Simulation summary

Crystal & Symmetry & System & Theory & Calculated energy band gap [eV] & observed \\
\hline
rhombohedral Al2PSb & R3m & - & revM06 & 2.3 & - \\
trigonal Cs2LiRhF6 & P-3m1 & - & optB88-vdW & 2.2 & - \\
monoclinic lithium triniobate & Cm & - & hybrid DFT (HSE06) & 3.8 & LiNb3O8 (P21/c): band gap = 3.76 eV (powder, diffuse reflectance) \\
tetragonal Tl2CdF4 & I4/mmm & same cell size and shape as Tl2ZnF4 & hybrid DFT (HSE06) & 4.6 & - \\
Hf4AlSiC2 & P-6m2 & - & HISS+SOC & 0.0 & - \\
orthorhombic V2MoCr & Immm & - & DFT (PBEsol) & 0.0 & - \\
rhombohedral MgHgZn2S4 & R3m & - & r²SCAN+D4 & 1.4 & - \\
monoclinic CsNa2SbSe3S & Cm & - & DFT (LDA) & 1.6 & - \\
3R-indium(II) selenide & - & -1.6% uniaxial deformation along [11-20] & r²SCANh & 1.4 & unstrained InSe (γ, R3m): band gap = 1.29 eV \\
trigonal Rh3NiGa2 & P-3m1 & - & HISS & 0.0 & - \\
cubic V6RhPd & Pm-3 & - & hybrid DFT (HSE06) & 0.0 & - \\
tetragonal CaIr2SiGe & I4mm & -1% biaxial strain parallel to (100) & DFT (r2SCAN) & 0.0 & - \\
ScGaAlN3 & Imm2 & +1.5% uniaxial strain along [010] & hybrid DFT (HSE06) & 3.0 & - \\
orthorhombic CoPdNi4 & Cmmm & +2.25% biaxial (001) strain at constant perpendicular cell length & r²SCAN+rVV10 & 0.0 & - \\
trigonal GaBP2 & P3m1 & +2.4% biaxial strain parallel to (10-10) & hybrid DFT (HSE06) & 0.8 & - \\
CaSiAs2 & I-42d & - & PBE0 & 2.2 & - \\
cubic indium orthoniobate & F-43m & - & hybrid DFT (HSE06) & 6.0 & - \\
monoclinic Sn2PtS3Se3 & Cm & - & hybrid DFT (HSE06) & 1.7 & - \\
tetragonal Ti2VCu & P42/mmc & same cell size and shape as Ti2VAu & DFT (r2SCAN) & 0.0 & - \\
As2Se3 & P-3m1 & +0.8% biaxial strain in the (0001) plane & r²SCAN+D3(BJ) & 0.6 & unstrained As2Se3 (amorphous): optical gap = 1.76 eV (298 K, Tauc gap) \\
trigonal Ag2ScAlO4 & P-3m1 & SL with (m, n) = (1, 1) & hybrid DFT (HSE06) & 3.0 & - \\
trigonal Cd2MgS2Te & P3m1 & - & PBE0 & 1.7 & - \\
Ir2CoNi & C2/m & -0.75% uniaxial strain along [100] & BLYP & 0.0 & - \\
triclinic AgAlCl3Br & P1 & same cell size and shape as AgGaCl3Br & evGW0@r²SCAN & 6.5 & - \\
Cs2PdC2 & P-3m1 & - & evGW@r²SCAN & 2.9 & - \\
Au3As & Pm-3m & - & DFT (r2SCAN) & 0.6 & - \\
orthorhombic elemental sulfur & Cmcm & under an applied pressure of 2 GPa & HSE06+D3 & 1.7 & S (Fddd) at ambient pressure: band gap = 2.5 eV \\
trigonal PbH2CdO2Cl2 & P3m1 & - & WC & 2.2 & - \\
orthorhombic Ti2Cd & Fmmm & - & WC & 0.0 & - \\
trigonal AuB & P-3m1 & same cell size and shape as PtB & MS0 & 0.0 & - \\
trigonal InAl3As3Sb & P3m1 & - & rev-vdW-DF2 & 0.3 & - \\
rhombohedral Tl2CdPbBr6 & R3 & - & DFT (PBEsol) & 2.2 & - \\